r2SCAN run on rhombohedral ordered In0.875Al0.125As (space group R3m), neutral In self-interstitial, supercell size: 48 atoms finished: maximum change in position of a host atom = 1.404 Å
PBEsol run on (100)-oriented monoclinic Ni4ZnAl surface (space group C2/m), d_slab = 11.5 Å finished: E_vac − EF = 4.56 eV
SG4 run on NiZn2Al6 (space group P31m), neutral Zn vacancy, 27-atom cell finished: D(E) averaged from about 0.4 eV below to about 0.4 eV above EF = 0.371 states/eV per atom
HSE06 run on (11-20)-oriented rhombohedral LaZnPS surface (space group R-3m), d_slab = 4.3 Å finished: conduction band minimum below the vacuum level = 2.58 eV
r²SCAN+rVV10 run on monoclinic Ti4RuNi3Si4 (space group Pm) finished: D(E) averaged from about 0.4 eV below to about 0.4 eV above EF = 0.640 states/eV per atom
r²SCAN+SOC run on monoclinic SrY4Se5 (space group C2/m) finished: D(E) averaged from about 0.2 eV below to about 0.2 eV above EF = 0.396 states/eV per atom
PBEsol run on ThCr2Si2-type BaRu2As2, Cr atom occupying a Ru lattice site, with 25% chromium finished: lattice parameter a = 4.106 Å, average distance from the dopant site to its 4 nearest neighbors = 2.420 Å, per-atom volume change ΔV/V0 = -0.082 %
HSEsol run on monoclinic NbWS2Se2 (space group Cm), As atom occupying a S lattice site (site 3 of 4), 1 out of 8 finished: D(E) averaged from about 0.4 eV below to about 0.4 eV above EF = 0.302 states/eV per atom
LDA run on rhombohedral IrCo (space group R3m) (remark: not the ground state) finished: D(E) averaged from about 0.4 eV below to about 0.4 eV above EF = 1.338 states/eV per atom, DOS spin polarization near EF = -12.10 %, largest atomic spin magnetic moment = 1.491 μ_B
r2SCAN run on Sc2MnS4 (space group Fd-3m), neutral S vacancy, 28-atom cell (remark: not the ground state; doubtful: the moment doesn't fit the electron count, so bands are partly filled on this k-mesh) finished: calculated maximum bandgap in the neighbourhood of the Fermi energy = 1.167 eV, calculated energy of the lowest unoccupied state relative to the highest occupied state = 0.000 eV
PBEsol+SOC run on GdNbO4 (space group C2/c), F substituting for O (3-fold site), 1 in 16 (remark: doubtful) finished: net spin magnetisation per cell = 26.82 μ_B, largest atomic spin magnetic moment = 6.711 μ_B, magnitude of the largest atomic orbital magnetic moment = 0.065 μ_B
rev-vdW-DF2 run on rhombohedral thallium arsenic selenide (space group R3m), neutral Se self-interstitial, 28-site supercell, all Δμ = 0 relative to the elemental phases (remark: doubtful: it includes the strain energy of another functional's geometry) finished: defect formation enthalpy ΔHf = 0.57 eV
PBEsol run on La3PtTe2, (100) film, about 9 Å thick (on the ordered crystal's own axes), with S for the outermost Te finished: calculated energy band gap = 0.00 eV
PBEsol run on rhombohedral Cs3Rb2AuBiSb (space group R3m) finished: volume = 42.6 Å³ per atom
r2SCAN run on tetragonal CaNbPd6 (space group P4/mmm), neutral Pd vacancy (next to 4 Nb and 8 Pd), 32-site supercell, all Δμ = 0 relative to the elemental phases finished: defect formation enthalpy ΔHf = 1.88 eV
PET-OMat-S (machine-learned potential) run on tetragonal ZrTiCoPd (space group P4mm) finished: lowest optical phonon frequency at Γ (imaginary shown as negative) = 94.58 cm^-1
r²SCAN+SOC run on PdAu2Cu2Zn2 (space group C2/m), (001) surface, 18.8 Å film finished: E_vac − EF = 4.62 eV
r2SCAN run on trigonal CsSrBiBr6 (space group P312) (remark: without LO-TO splitting) finished: maximum zone-center phonon frequency (no LO-TO splitting) = 159 cm^-1
HSE06 run on (11-20)-oriented rhombohedral ordered In0.75Ga0.25P0.5Sb0.5 surface (space group R3m), d_slab = 6.5 Å finished: conduction band minimum below the vacuum level = 4.35 eV
PBEsol run on tetragonal Nb4TaIr11 (space group P4/mmm), middle impurity pair finished: D(E) averaged from about 0.4 eV below to about 0.4 eV above EF = 0.528 states/eV per atom, E_int of the pair (< 0 for attraction) = -0.249 eV
PBEsol run on orthorhombic SrSn4 (space group Cmcm) (remark: doubtful: it relaxed to a cell whose proportions differ from the given one's by over 8%) finished: calculated energy band gap = 0.00 eV [lab value: band gap = 0 eV (a metal, no gap)]
r²SCAN-L run on hexagonal SnZnSeTe (space group P63mc), 2D slab, number of layers: 1 (remark: doubtful) finished: conduction band minimum below the vacuum level = 4.57 eV
r2SCAN run on La3YSc2O6 (space group C2/m) finished: avg. distance from Y to its 2 NNs = 2.142 Å, avg. distance from Sc to its 2 NNs = 2.018 Å
r2SCAN run on (101)-oriented tetragonal Mn2Co4Ga2C surface (space group I4/mmm), d_slab = 4.2 Å finished: magnetic moment per atom = 1.49 μ_B/atom